First-principles data

## HfRhCuZn [I$\bar{4}$m2]
SCAN results
E$_{form}$: -0.5 eV/atom

## LiMg$_{2}$Hf$_{3}$Ir$_{6}$ [Immm]
r2SCAN results
E$_{form}$: -0.8 eV/atom

## Ge$_{2}$ClF$_{5}$ [I4mm]
PBEsol results
E$_{form}$: -2.0 eV/atom

## Na2LaBiTe4 [P2/m]
r2SCAN results
E$_{form}$: -1.1 eV/atom

## Cu2Ga4As2Se3S [C2]
PBEsol results
E$_{form}$: -0.4 eV/atom

## BeCd4Se5 [I-4]
MS2 results
remark: doubtful: it includes the strain energy of another functional's geometry
E$_{form}$: -0.6 eV/atom

## ordered Hf$_{0.75}$Zr$_{0.25}$O$_{2}$ [P2/m]
r2SCAN results
E$_{form}$: -3.9 eV/atom

## triclinic Br3 Cd1 Cl3 Rb1 Sb1 [P1, no. 1]
r2SCAN results
E$_{form}$: -1.3 eV/atom

## NaSbTe$_{2}$ [R$\bar{3}$m]
PBEsol+D3(BJ) results
remark: doubtful: it includes the strain energy of another functional's geometry
E$_{form}$: -0.4 eV/atom

## Ca$_{2}$HgP$_{2}$ [I4/mmm]
PET-OMat-S (machine-learned potential) results
E$_{form}$: -0.8 eV/atom

## cubic perovskite cesium cadmium chloride
MS-PBEl results
E$_{form}$: -1.5 eV/atom
measured: CsCdCl3 (6-layer polytype, P63/mmc): formation enthalpy = -873 kJ/mol (powder, 298.1 K, solution calorimetry)

## RbCsGaF$_{5}$ [Pmmm]
PBEsol results
E$_{form}$: -2.8 eV/atom